Calculated properties

GeSi2O6 (C222, #21) (lattice fixed to that of SnSi2O6) was studied in GLLB-SC, where its effective mass of electrons equals 0.58 m0.
Co2Cu3Al3 (P-6m2, #187) was studied in DFT (PBEsol), where its DOS near E_F (about ±0.2 eV) equals 0.667 states/eV per atom and its largest local magnetic moment (spin contribution) equals 0.000 μ_B.
SnPb3C4 (P3m1, #156) was studied in MACE-MPA-0 (machine-learned potential), where its mean atomic volume equals 18 Å³/atom.
W5Mo2 (Fmmm, #69) (+1.2% uniaxial deformation along [010]) was studied in EAM (force field), where its E_strained − E_unstrained equals 2.688 meV/atom and its uniaxial stress (tension positive) equals 4.549 GPa.
Pt4GeSi3 (Pm, #6) was studied in DFT (PBEsol), where its mean atomic volume equals 15 Å³/atom.
Within rev-vdW-DF2, 2H-WSe2 (under 4 GPa pressure) is found to have a cell parameter a of 3.261 Å, a lattice constant c of 12.53 Å, a ρ of 9.833 g/cc, an average nearest-neighbor distance ⟨d_NN⟩ of 2.529 Å, a minimum first-shell distance around Se of 2.529 Å and a longest Se bond length in the first coordination shell of 2.529 Å. When WSe2 (P63/mmc) at ambient pressure is measured, the density is 9.32 g/cm³. When WSe2 (hexagonal, P63/mmc) at ambient pressure is measured, a = 3.29, c = 12.95 Å.
Within r2SCAN meta-GGA, stannite-type Cu2FeGeSe4 (lattice fixed to that of Cu2FeSnSe4) is found to have a net magnetization of 0.0 μB/atom.
Sr2RuTiO6 (P4/mmm, #123) (biaxially strained by -0.8% in the (001) plane) was studied in DFT-LDA (remark: doubtful), where its largest local magnetic moment (spin contribution) equals 0.191 μ_B.
VMnB4 (Pmmm, #47) (biaxially strained by -1.2% in the (100) plane) was studied in DFT (PBE), where its cell parameter a equals 3.013 Å, its b lattice parameter equals 2.969 Å, its lattice constant c equals 5.097 Å, its ρ equals 5.431 g/cc, its average nearest-neighbor distance ⟨d_NN⟩ equals 1.889 Å and its minimum first-shell distance around Mn equals 2.246 Å.
Within DFT (PBE), eldfellite (NaFeS2O8) is found to have a reciprocal of the direction-averaged inverse hole effective mass of 1.698 m0 and a largest local magnetic moment (spin contribution) of 4.014 μ_B.
MgBi (P-6m2, #187) (biaxially strained by +2% in the (0001) plane) was studied in r2SCAN meta-GGA (remark: doubtful: it relaxed to a cell whose proportions differ from the given one's by over 8%; without LO-TO splitting), where its highest-frequency Γ mode without LO–TO splitting equals 189 cm-1.
Within HSE06@PBE, BaHfO2F2 (R3m) (at 3 GPa) is found to have a calculated bandgap of 6.5 eV.
Within PBE+D3(BJ), NbSnS4 (P2/m) (at 4 GPa) is found to have a mean atomic volume of 19 Å³/atom.
Within r²SCAN+SOC, bcc Sb is found to have a mean atomic volume of 27 Å³/atom. In the lab, Sb (R-3m) shows a volume of 30.14 Å³/atom (diffraction).
Within HSE06 hybrid DFT, a free-standing 2D crystal of Bi3SbTe6 (-1.5% equibiaxial in-plane strain) is found to have an IP of 5.3 eV.
SiGe7 (Amm2) (-1% uniaxial strain along [010]) was studied in Tersoff (force field), where its mean atomic volume equals 22 Å³/atom.
PbGeSSe (R3m, #160) was studied in DFT (PBE), where its mean atomic volume equals 25 Å³/atom.
KNaCl2 (P-3m1, #164) (biaxially strained by +0.75% in the (0001) plane) was studied in DFT (PBE), where its effective mass of electrons equals 0.43 m0.
Within DFT (PBE), YSc2N3 (C2/m, #12) (biaxially strained by +0.5% in the (100) plane) is found to have a mean atomic volume of 13 Å³/atom.
Within EAM (force field), Fe5Pd (P-3m1, #164) is found to have a bulk elastic modulus of 121 GPa.
SnSi4C (P3m1, #156) (ε_biax = +1.6% in the (0001) plane, all other strains zero) was studied in SCAN, where its DOS near E_F (about ±0.2 eV) equals 0.143 states/eV per atom.
Within vdW-DF-cx, BaSrNb2O6 (Fm-3m, #225) is found to have a mean atomic volume of 13 Å³/atom.
Within DFT (PBEsol), GeSi2N4 (Pm, #6) (+0.8% uniaxial deformation along [001]) is found to have a reciprocal of the direction-averaged inverse hole effective mass of 1.181 m0, an E_strained − E_unstrained of 0.559 meV/atom and a uniaxial stress (tension positive) of 2.124 GPa.
Within DFT-LDA, Mg5ZnO6 (C2/m) (-1.2% uniaxial strain along [100]) is found to have a reciprocal of the direction-averaged inverse hole effective mass of 1.681 m0, an E_strained − E_unstrained of 1.160 meV/atom and a uniaxial stress (tension positive) of -3.416 GPa.